Simulation summary

When lonsdaleite Si is calculated with an optimally tuned hybrid, the calculated band gap is 0.97 eV. As measured, Si (P63/mmc) has a band gap of 1.2 eV (4-layer polytype, optical transmission). When Li3Mg5GeSb3 (R3m, rhombohedral) is calculated with G0W0 with spin-orbit coupling, the calculated band gap is 1.36 eV. When orthorhombic VIr is calculated with DFT (r2SCAN), the calculated band gap is 0.00 eV. When Ca3SbBO3 (P63/mmc, hexagonal) (start: r²SCAN) is calculated with GW (G0W0 from r2SCAN), the calculated band gap is 3.64 eV. We ran r2SCAN+rVV10 on Cs3(SeH)Se (P21/c) and found that its calculated band gap is 1.97 eV. When Sc3ZnN (R-3c) is calculated with hybrid DFT (HSE06), the calculated band gap is 0.00 eV. When In4HfSe8 (R3m, rhombohedral) is calculated with hybrid DFT (HSE06), the calculated band gap is 1.07 eV. When Li2HgSiSe4 (Pmn21, orthorhombic) is calculated with hybrid DFT (HSE06), the calculated band gap is 2.40 eV. When NaPt2Zn4 (P42/mnm) is calculated with DFT (r2SCAN), the calculated band gap is 0.00 eV. When LiAg7Mg16Al8Te32 (I-42m, tetragonal) is calculated with HSEsol, the calculated band gap is 2.68 eV. When CdC2O2N2H6I2 (P-1, triclinic) is calculated with DD-r2SCANH with spin-orbit coupling, the calculated band gap is 5.37 eV. When macedonite (PbTiO3) is calculated with DD-r2SCANH with spin-orbit coupling, the calculated band gap is 3.39 eV. We ran r2SCAN+rVV10 on AgGe7Te16 (I-4, tetragonal) and found that its calculated band gap is 0.00 eV. When CaHfIr2 (P4/mmm, tetragonal) is calculated with DFT (PBEsol), the calculated band gap is 0.00 eV. When Cu2SBr (I-42d, tetragonal) is calculated with hybrid DFT (HSE06), the calculated band gap is 0.00 eV. When InRhO3 perovskite is calculated with hybrid DFT (HSE06), the calculated band gap is 2.19 eV. We ran G0W0 with spin-orbit coupling on Ca4Al6O12Te (I-43m) and found that its calculated band gap is 5.30 eV. We ran hybrid DFT (HSE06) on Ag2CuPSe4 (I-4, tetragonal) and found that its calculated band gap is 1.28 eV. When Na2MgBr2Cl2 (Pbam, orthorhombic) is calculated with hybrid DFT (HSE06), the calculated band gap is 5.39 eV. When RuGe63 (P-43m, cubic) is calculated with hybrid DFT (HSE06), the calculated band gap is 0.79 eV. When Ba4Fe4O11 (P1) is calculated with hybrid DFT (HSE06), the calculated band gap is 1.84 eV. We ran hybrid DFT (HSE06) on CaTeO4 (Pbcn) and found that its calculated band gap is 4.35 eV. When layered perovskite K2ZnF4 is calculated with DD-r2SCANH with spin-orbit coupling, the calculated band gap is 10.68 eV. We ran DFT (r2SCAN) on CuTe7Se8O32 (P1, triclinic) and found that its calculated band gap is 1.83 eV. We ran r2SCAN+rVV10 on SnGeO4 (Cmmm, orthorhombic) and found that its calculated band gap is 1.89 eV. When Na2Mg(CO3)2 (R-3, rhombohedral) is calculated with GW (G0W0 from r2SCAN), the calculated band gap is 8.83 eV. When Zn3Al2S6 (R3, rhombohedral) is calculated with hybrid DFT (HSE06), the calculated band gap is 3.79 eV. We ran hybrid DFT (HSE06) on Tl2CdCl8 (C2/m, monoclinic) and found that its calculated band gap is 3.04 eV. We ran HSE06+D3 on GaS2 (P-1, triclinic) and found that its calculated band gap is 2.16 eV. When TlIn3Al8P12 (P1) is calculated with DFT (r2SCAN), the calculated band gap is 1.96 eV. We ran hybrid DFT (HSE06) on Sr23CuNb4O32 (Cm, monoclinic) and found that its calculated band gap is 1.08 eV. We ran hybrid DFT (HSE06) on inverse spinel MgGa2O4 (Imma) and found that its calculated band gap is 4.53 eV.